Within HSE06, Bi substituting for As in BaHfAs2O8 (space group P-3) (25% Bi) is found to have a cell length a of 5.437 angstrom, a lattice parameter c of 7.693 angstrom, a mean dopant–neighbour distance over the 4 closest atoms of 1.968 angstrom and a volume change per atom of 2.900 %. Cu2FeRh (space group I-4m2) was studied in PBEsol, where its cell length a equals 3.674 angstrom and its lattice parameter c equals 7.142 angstrom. brookite (O2Ti) was studied in r2SCAN, where its cell length a equals 5.132 angstrom, its b-axis lattice constant equals 9.191 angstrom, its lattice parameter c equals 5.457 angstrom, its crystal density equals 4.122 g/cm^3, its mean distance to the closest neighbouring atom equals 1.878 angstrom and its avg. distance from Ti to its 6 NNs equals 1.961 angstrom. In the lab, O2Ti (Pbca) shows a = 5.138 Å (single crystal, 298 K, single-crystal X-ray diffraction, on the paper's own axes) and a density of 4.119 g/cm³ (brookite, X-ray density). A Cr substitutional on Bi in BiO2Y2 (space group I4/mmm) (1 in every 5 substituted) was studied in r2SCAN, where its cell length a equals 3.905 angstrom, its lattice parameter c equals 13.47 angstrom, its mean dopant–neighbour distance over the 20 closest atoms equals 3.663 angstrom and its volume change per atom equals 1.730 %. A Sb substitutional on In in InN (space group F-43m) (1 in every 16 substituted) was studied in r2SCAN, where its cell length a equals 5.014 angstrom, its mean dopant–neighbour distance over the 4 closest atoms equals 2.093 angstrom and its volume change per atom equals 0.854 %. Within r2SCAN, a Li substitutional on Sn in SnTi3 (space group Pm-3m) (1 in every 8 substituted) is found to have a cell length a of 4.141 angstrom, a mean dopant–neighbour distance over the 12 closest atoms of 2.922 angstrom and a volume change per atom of -0.992 %. Mo substituting for Ta in Ta4AlSi (space group P4/mcc) (1 in 16) was studied in r2SCAN, where its cell length a equals 6.231 angstrom, its lattice parameter c equals 5.087 angstrom, its mean dopant–neighbour distance over the 5 closest atoms equals 2.650 angstrom and its volume change per atom equals -0.608 %. A S substitutional on O in 2H-AgAlO2 (6.25% S-doped) was studied in r2SCAN, where its cell length a equals 2.909 angstrom, its lattice parameter c equals 12.51 angstrom, its mean dopant–neighbour distance over the 4 closest atoms equals 2.253 angstrom and its volume change per atom equals 4.186 %.